DFT results

WC+SOC run on ZrNbN2 (P-6m2), -1% biaxial strain in the (0001) plane finished: D(E) averaged from about 0.2 eV below to about 0.2 eV above EF = 0.345 states/eV per atom, mean Fermi speed = 4.441 10⁵ m/s
DFT (PBE) run on In2F (P-3m1) finished: D(E) averaged from about 0.2 eV below to about 0.2 eV above EF = 0.312 states/eV per atom, mean Fermi speed = 9.680 10⁵ m/s
DFT (PBE) run on D022 Al3Ta (I4/mmm) finished: D(E) averaged from about 0.2 eV below to about 0.2 eV above EF = 0.165 states/eV per atom, mean Fermi speed = 3.444 10⁵ m/s
r2SCAN meta-GGA run on CoFeMn2 (Pmm2), [001] axis strained by +2%, remaining dimensions unchanged (remark: doubtful) finished: D(E) averaged from about 0.2 eV below to about 0.2 eV above EF = 1.115 states/eV per atom, mean Fermi speed = 2.774 10⁵ m/s
PW91 run on Pb3C2Ge (P3m1), uniaxial strain ε = +3% along [0001] finished: D(E) averaged from about 0.2 eV below to about 0.2 eV above EF = 0.281 states/eV per atom
DFT (PBEsol) run on Cu5Co3Ru2 (P-6m2) finished: D(E) averaged from about 0.2 eV below to about 0.2 eV above EF = 0.848 states/eV per atom, spin polarisation of the electronic states near the Fermi level = -14.33 %, largest local magnetic moment (spin contribution) = 1.373 μ_B
DFT (PBEsol) run on L12 Co3Ta finished: D(E) averaged from about 0.2 eV below to about 0.2 eV above EF = 0.978 states/eV per atom, mean Fermi speed = 2.591 10⁵ m/s, Voigt–Reuss–Hill shear modulus = 150.8 GPa, isotropic Young's modulus in the Voigt–Reuss–Hill (VRH) scheme = 382.4 GPa, second-order elastic constant C11 = 414.9 GPa, second-order elastic constant C12 = 204.3 GPa
DFT (PBEsol) run on ordered Ba0.5Sr0.5MoO3 (P4/mmm), (110) plane strained biaxially by +1% (remark: doubtful) finished: D(E) averaged from about 0.2 eV below to about 0.2 eV above EF = 0.359 states/eV per atom, strain-induced change in total energy = 2.522 meV atom⁻¹
DFT (PBEsol) run on Nb2TaC3 (P-3m1) finished: D(E) averaged from about 0.2 eV below to about 0.2 eV above EF = 0.318 states/eV per atom, ħω_p (directional average) = 7.186 eV, ħω_p,ab = 7.203 eV, Drude plasma frequency for light polarized along c = 7.153 eV, (ρλ)_avg over directions = 7.823 10⁻¹⁶ Ω m², basal-plane ρλ = 7.772 10⁻¹⁶ Ω m²
DFT-LDA run on ZrHf4C2N3 (Imm2), (001) plane strained biaxially by +3% finished: D(E) averaged from about 0.2 eV below to about 0.2 eV above EF = 0.254 states/eV per atom
DFT (PBEsol) run on half-Heusler BiCuMg (F-43m) finished: D(E) averaged from about 0.2 eV below to about 0.2 eV above EF = 0.186 states/eV per atom, mean Fermi speed = 8.001 10⁵ m/s, ħω_p (directional average) = 3.818 eV, (ρλ)_avg over directions = 27.52 10⁻¹⁶ Ω m²
PW91 run on HfCo2 (Fd-3m), at 9 GPa finished: D(E) averaged from about 0.2 eV below to about 0.2 eV above EF = 1.197 states/eV per atom
DFT (PBE) run on ordered TiSe0.5S0.5 (Imm2) (remark: doubtful) finished: D(E) averaged from about 0.2 eV below to about 0.2 eV above EF = 0.210 states/eV per atom
DFT (PBEsol) run on Ag finished: D(E) averaged from about 0.2 eV below to about 0.2 eV above EF = 0.263 states/eV per atom, mean Fermi speed = 14.18 10⁵ m/s, Voigt–Reuss–Hill shear modulus = 34.90 GPa, isotropic Young's modulus in the Voigt–Reuss–Hill (VRH) scheme = 95.41 GPa, second-order elastic constant C11 = 144.3 GPa, second-order elastic constant C12 = 107.2 GPa [lab value: shear modulus 28 GPa (approximate), Young's modulus 75.8 GPa (fcc), C11 124 GPa (single crystal, 300 K), C12 93.7 GPa (single crystal, 298 K)]
PBE+SOC run on TiSe2, atomically thin sheet, at the lattice parameters of GeSe2 finished: D(E) averaged from about 0.2 eV below to about 0.2 eV above EF = 0.232 states/eV per atom
MS2 run on YGa3N4 (Pmmm) (remark: doubtful) finished: D(E) averaged from about 0.2 eV below to about 0.2 eV above EF = 0.042 states/eV per atom